First-principles data

## CuAl5O8 (space group F-43m)
DFT-HSE06 results
computed energy gap: 2.77 eV

## YTi2Al6 (space group P6/mmm)
DFT (LDA) results
computed energy gap: 0.00 eV

## zinc-blende BP (space group F-43m)
DFT (LDA) results
computed energy gap: 1.25 eV
experiment: band gap 2.0 eV (298 K)

## Cu2 In1 La1 O4 (space group P-3m1, no. 164)
DFT-PBEsol results
computed energy gap: 0.30 eV

## Ca3 Nb1 O8 V1 (space group Cm, no. 8)
vdW-DF-C09 results
computed energy gap: 3.51 eV

## In1 Ti3 Zn2 (space group P4/mmm, no. 123)
rSCAN results
computed energy gap: 0.00 eV

## PdNiF6 (space group R-3)
DFT-HSE06 results
computed energy gap: 3.56 eV

## MnFe2Ge3 (space group Cmmm)
HSE03 results
computed energy gap: 0.00 eV

## Ag1 Cu1 Ga2 S3 Te1 (space group Cm, no. 8)
DFT-HSE06 results
computed energy gap: 1.15 eV

## ordered Hf$_{2.5}$Ti$_{0.5}$MoGa$_{2}$ (space group Cm, no. 8)
r2SCAN+SOC results
computed energy gap: 0.00 eV

## Ag5 Br1 F4 (space group I4/m, no. 87)
optB86b-vdW results
computed energy gap: 0.00 eV

## MgHgTeSe (space group Pmm2)
mBJ results
computed energy gap: 1.23 eV

## Sc3Pd2Ag (space group P4/mmm)
DFT-r2SCAN results
computed energy gap: 0.00 eV

## Hf2TiS4Se2 (space group P3m1), on the lattice of Hf2SnS4Se2
HISS results
computed energy gap: 1.44 eV

## cubic boron arsenide, +1.12% shear strain between [110] and [001]
DFT-HSE06 results
computed energy gap: 1.81 eV
experiment: unstrained BAs (cubic (zinc blende), F-43m): band gap 1.82 eV (single crystal, 300 K, UV-visible absorption)

## Cs1 Li2 Sb1 (space group R-3m, no. 166)
DFT-HSE06 results
computed energy gap: 1.22 eV

## Ge1 Se6 Sn2 (space group C2/m, no. 12)
vdW-DF-cx results
computed energy gap: 0.00 eV

## Cr1 Ta7 (space group Cmmm, no. 65)
optB88-vdW results
computed energy gap: 0.00 eV

## Cs1 F6 Hf1 K1 (space group P312, no. 149)
DFT-HSE06 results
computed energy gap: 8.81 eV

## Ca1 Se1 Te3 Zn3 (space group R3m, no. 160), +1.6% biaxial strain in the (0001) plane
DFT-PBEsol results
computed energy gap: 1.23 eV

## Hg1 Mg2 O3 (space group R-3m, no. 166)
DFT-HSE06 results
computed energy gap: 2.91 eV

## Br2 I2 Sn1 (space group C2/c, no. 15), at 3 GPa
revPBE0 results
computed energy gap: 3.41 eV

## K6 O2 S1 (space group P-31m, no. 162), at 3 GPa
DFT (LDA) results
computed energy gap: 1.10 eV

## Cu3 Ga2 O6 Sc1 (space group P-3m1, no. 164), on the lattice of ScCu3In2O6
HISS results
computed energy gap: 2.42 eV